LMBJ predicts that As2SO2 [C2] (+4.5% (001) biaxial strain) has a calculated smallest direct gap of 3.828 eV.

hybrid DFT (HSE06) predicts that Ga5Sb2AsTe3 [Pmm2] has a calculated smallest direct gap of 0.614 eV.

r²SCAN+D3(BJ) predicts that zirconium molybdate (ZrMo2O8) [C2/m] has a calculated smallest direct gap of 3.460 eV.

r²SCAN+D3(BJ) gives C14H8Hg2I4S6 [P-1] (+2.25% (001) biaxial strain, out-of-plane dimension fixed) a calculated smallest direct gap of 2.072 eV.

TPSS gives AgAlO2 [P63/mmc] (+2.4% biaxial strain in the (11-20) plane) a calculated smallest direct gap of 2.115 eV.

BEEF-vdW gives Rb2MgH4 [I4/mmm] a calculated smallest direct gap of 3.819 eV.

HSE06+D3 gives BClBrI [P2_1/m] (+0.5% (010) biaxial strain) a calculated smallest direct gap of 4.721 eV.

HSE06+D3 gives Mg2CdSn3O6 [Cm] a calculated smallest direct gap of 2.633 eV and an orientationally averaged effective hole mass (harmonic average) of 0.805 m_0.

M06-SX gives β-molybdenum disilicide (-0.8% (10-10) biaxial strain) a calculated smallest direct gap of 1.317 eV.

hybrid DFT (HSE06) predicts that Ga2B3N5 [Cm] has a calculated smallest direct gap of 5.108 eV.

hybrid DFT (HSE06) gives scheelite-type lutetium orthovanadate [I4_1/a] (+2.4% strain along [100], no Poisson relaxation) a calculated smallest direct gap of 4.081 eV. In the lab, unstrained LuVO4 (I41/amd) shows a band gap of 3.87 eV (luminescence excitation spectra).

hybrid DFT (HSE06) gives Ca2USb2O10 [C2/m] a calculated smallest direct gap of 4.307 eV.

evGW0@PBEsol gives SnSiN2 [Ima2] a calculated smallest direct gap of 2.408 eV.

hybrid DFT (HSE06) gives Sr4Hf3O10 [I4/mmm] (+0.5% (110) biaxial strain) a calculated smallest direct gap of 5.563 eV.

HSE06+D3(BJ) predicts that C8H26Al2N4 [P-1] has a calculated smallest direct gap of 5.120 eV and an orientationally averaged effective hole mass (harmonic average) of 2.818 m_0.

MS-PBEl predicts that Si2H2Cl4 [P21/c] has a calculated smallest direct gap of 5.176 eV.

DD-r²SCANH gives CsCaSbCl6 [P312] a calculated smallest direct gap of 6.007 eV and a 50th-percentile optical transition energy of 10.80 eV.

GW (G0W0@r²SCAN) predicts that MgZrSe2 [P6_3/mmc] has a calculated smallest direct gap of 1.281 eV.

DFT (PBEsol) gives Pb2TiSnO6 [Pmm2] a calculated smallest direct gap of 2.153 eV.

DFT (LDA) predicts that Bi2TeO6 [Aea2] has a calculated smallest direct gap of 1.421 eV.

rev-vdW-DF2 predicts that AlInSi2Te6 [P312] has a calculated smallest direct gap of 0.614 eV.

TASK gives Rb2LiAuH6 [I4/mmm] (uniaxially strained by -1% along [100]) a calculated smallest direct gap of 3.806 eV.

DFT (PBEsol) gives InGaAl2P2SbAs [Cm] (-1% (010) biaxial strain) (remark: doubtful: the gap is so narrow that the bands may be crossed or inverted) a calculated smallest direct gap of 0.089 eV.

mBJ predicts that Pb2Zr3O8 [C2/m] has a calculated smallest direct gap of 4.044 eV.